First-principles data

| Formula | Space group | Functional | Remark | Result | lab value |
|---|---|---|---|---|---|
| tetragonal SnO2(110)/orthorhombic RuSb2(101) | - | r2SCAN+rVV10 | - | work of separation 1.61 J/m²; shortest distance across 2.05 Å; interface dipole 1.11 eV | - |
| I41/amd TiO2(112) on Pca21 Bi2MoO6(100) | - | r2SCAN+rVV10 | - | work of separation 1.19 J/m²; shortest distance across 1.92 Å; interface dipole 0.512 eV | - |
| SiO2 | I-43m | HSE06 | - | computed band gap 7.5 eV | SiO2 (P3221): optical gap = 8.5 eV (the onset of absorption, not the exciton's peak, at 80 K, by optical absorption, on a single crystal) |
| fcc Cu(110)/orthorhombic Ge2ON2(110) | - | r2SCAN+rVV10 | - | shortest distance across 1.89 Å; interface dipole -1.01 eV | - |
| I41md NbP(103) on F-43m ZnS(110), fit 2 | - | r2SCAN+rVV10 with HSE06 band edges | this method failed a lab check: a barrier's change between two metals on one substrate | electron barrier 1.60 eV; hole barrier 1.80 eV | - |
| cubic YP(100) on cubic In2O3(110) | - | r2SCAN+rVV10 with HSE06 band edges | this method failed a lab check: a barrier's change between two metals on one substrate | electron barrier -0.251 eV; hole barrier 2.85 eV | - |
| CdTe/CdS0.375Te0.625 on CdTe(110) | - | HSE06 + SOC | - | electron barrier from the first layer into the second -0.519 eV; hole barrier from the first layer into the second 0.0733 eV; computed first layer's gap 1.27 eV; computed second layer's gap 0.821 eV | - |
| fcc Cu(100)/scheelite-type CaWO4(001), lattice match 2 | - | r2SCAN+rVV10 | this method failed a lab check: work of separation | work of separation 0.601 J/m² | - |
| V2Be3Si | R-3m | r2SCAN | - | formation energy -0.5 eV per atom | - |
| hexagonal Mn5Ge3(0001)/trigonal SnS2(0001) | - | r2SCAN+rVV10 | - | shortest distance across 2.26 Å; interface dipole -2.27 eV | - |
| cubic BaSnO3(100)/tetragonal Ba2CaWO6(001) heterointerface | - | r2SCAN+rVV10 with HSE06 band edges | - | valence offset (film less substrate) 0.0446 eV; conduction offset (film less substrate) -1.62 eV | - |
| Ba on Ge(110) | - | r2SCAN with HSE06 band edges | - | electron barrier 0.597 eV; hole barrier 0.0554 eV | - |